DFT results

Formula, Symmetry, System, experiment, Functional, Remark, Calculated direct band gap [eV]
ZrGeSi2O8, P3m1, -, -, PBE0, -, 6.587
SnSi3CGe3, Cm, -0.75% biaxial strain in the (001) plane, -, WC, -, 0.205
ordered Ga0.8Al0.2P, R3m, -, -, GGA-PBEsol, -, 1.739
CdHg2Te3, C2, +2.4% biaxial strain in the (001) plane, -, HSE06@PBE, -, 1.269
ordered Hf0.5Zr0.5Ge2SiO8, C2/m, -1.5% biaxial strain in the (001) plane, -, GGA-PBEsol, -, 1.811
ordered In0.5Ga0.5AlO3, Cm, +1.5% biaxial strain in the (100) plane, -, HSE06@PBE, -, 4.656
ZnCd2Se3, I-4m2, -, "ZnCd2Se3 (alloy, P63mc): band gap 1.99 eV (295 K, photoluminescence)", HSE, -, 1.774
ordered Mg0.5Zn0.5O, Pmn2_1, +3% uniaxial strain along [001], "Mg0.5Zn0.5O (alloy, P63mc): band gap 4.5 eV (film)", HSE, -, 3.347
Ge5Si, P3m1, -, -, GW (G0W0 from PBE), "doubtful: the step to a band edge, which was taken from another method's bands, may not hold here", 0.710
CdZnTe2, P3m1, "+1.5% biaxial strain in the (0001) plane, other dimensions held", -, HSE06@PBE, -, 1.274
YLaO3, P-3m1, -, -, r²SCAN, -, 4.484
Na2CaOF2, P4/mmm, "+1% uniaxial strain along [001], other dimensions held", -, revPBE+D3(BJ), -, 2.460
InScBN3, P3m1, -, -, GGA-PBE, -, 1.548
InAl5Sb6, P31m, -1% biaxial strain in the (0001) plane, -, HSE06@PBE, -, 1.653
Sb2SeTe2, R3m, -, "Sb2SeTe2 (alloy, R-3m): band gap 0.24 eV (300 K, infrared transmission)", GW (G0W0 from PBE), -, 0.237
epsilon-FeSi, P2_13, -1.5% uniaxial strain along [111], "unstrained FeSi (cubic FeSi (B20), P213): smallest direct gap 0.07 eV (single crystal, 7 K, spectroscopic ellipsometry)", HSEsol, "doubtful: the step to a band edge, which was taken from another method's bands, may not hold here", 1.316
vacancy-ordered double perovskite PtCs2I6, -, -1.2% biaxial strain in the (001) plane, "unstrained PtCs2I6 (Fm-3m): optical gap 1.3 eV (powder, UV-vis-NIR with integrating sphere)", GGA-PBEsol, -, 0.297
Mg6S4SeTe, P3m1, -, -, GGA-PBEsol, -, 1.139
CuPt-ordered Ga0.5Al0.5As, -, -, -, GW (G0W0 from PBEsol), -, 1.701
MgKSb, P4/nmm, -, -, GW (G0W0 from PBE), -, 1.834
AgLi5Cl6, P-3m1, -, -, r²SCAN, -, 4.151
ordered Sc0.5Ga0.5N, P3m1, on the lattice of ScInN2, -, HSE, -, 2.262
CsH2SbO4, P2_1, "-2.25% biaxial strain in the (001) plane, other dimensions held", -, mBJ, -, 4.985
Ga5AlP6, P3m1, -, -, GGA-PBE, -, 1.609